First-principles data

ordered Mg<sub>0.75</sub>Zn<sub>0.25</sub>O [Pmm2, orthorhombic] | DFT-PBEsol | lattice constant a 3.491 Å | b-axis length 4.231 Å | unit-cell parameter c 6.024 Å
CoSi<sub>2</sub> [I4/mmm, tetragonal], Al<sub>Si</sub>, -0.8% biaxial strain in the (001) plane, 1/16 doping | DFT-PBEsol | lattice constant a 3.727 Å | unit-cell parameter c 5.409 Å | average bond length at the dopant site (4 nearest neighbors) 2.353 Å | change in average atomic volume 0.784 %
Zr<sub>2</sub>Al<sub>4</sub>C<sub>5</sub> [R-3m, rhombohedral] | DFT-PBEsol | lattice constant a 3.330 Å | unit-cell parameter c 40.82 Å
PbZnAc<sub>2</sub> [Fm-3m, cubic] | DFT-r2SCAN | lattice constant a 8.106 Å
calcite-type FeBO<sub>3</sub> [R-3c, rhombohedral], Mg<sub>Fe</sub>, site fraction 1/8 | DFT-PBEsol | lattice constant a 4.607 Å | unit-cell parameter c 14.33 Å | average bond length at the dopant site (6 nearest neighbors) 2.086 Å | change in average atomic volume -0.136 %
ordered Ge<sub>0.375</sub>Si<sub>0.625</sub> [Pmm2, orthorhombic], Sn<sub>Ge</sub> (site 1 of 3), site fraction 1/12 | DFT-PBEsol | lattice constant a 3.922 Å | b-axis length 3.935 Å | unit-cell parameter c 11.10 Å | average bond length at the dopant site (4 nearest neighbors) 2.547 Å | change in average atomic volume 1.429 %
Al<sub>2</sub>InAs<sub>2</sub>Sb [P3m1, trigonal], Se<sub>Sb</sub>, with 11.1% selenium | DFT-r2SCAN | lattice constant a 4.196 Å | unit-cell parameter c 10.41 Å | average bond length at the dopant site (4 nearest neighbors) 2.663 Å | change in average atomic volume -0.809 %
RuB<sub>2</sub> [Pmmn, orthorhombic] | DFT-PBEsol | lattice constant a 2.850 Å | b-axis length 4.626 Å | unit-cell parameter c 4.024 Å | density 7.681 g/cm³ | nearest-neighbor distance averaged over all atoms 1.930 Å | shortest interatomic distance d<sub>min</sub> 1.815 Å [experiment: a = 4.645, b = 2.865, c = 4.046 Å (orthorhombic layered, puckered boron honeycomb, powder x-ray diffraction, on the paper's own axes), density 7.567 g/cm³ (X-ray)]
omega-Zr [P6/mmm] | DFT-PBEsol | lattice constant a 4.976 Å | unit-cell parameter c 3.110 Å | density 6.814 g/cm³ | nearest-neighbor distance averaged over all atoms 2.952 Å | mean interatomic distance between zirconium and its 11 nearest neighbouring atoms 3.167 Å [experiment: a = 5.036, c = 3.109 Å (ω (hexagonal), metastable after pressure release), density 6.59 g/cm³ (ω)]
AlInYN<sub>3</sub> [P3m1, trigonal], Ti<sub>Al</sub>, site fraction 1/9 | DFT-PBE | lattice constant a 3.263 Å | unit-cell parameter c 7.892 Å | average bond length at the dopant site (6 nearest neighbors) 2.209 Å | change in average atomic volume 0.300 %
VTiCN [R3m], Fe substituting for Ti, 1 in 7 | DFT-PBEsol | lattice constant a 2.934 Å | unit-cell parameter c 14.50 Å | average bond length at the dopant site (6 nearest neighbors) 2.113 Å | change in average atomic volume -0.548 %
breithauptite (NiSb) [P63/mmc], Ge substituting for Sb, 1 in 16 | DFT-r2SCAN | lattice constant a 3.911 Å | unit-cell parameter c 5.102 Å | average bond length at the dopant site (6 nearest neighbors) 2.531 Å | change in average atomic volume -1.294 %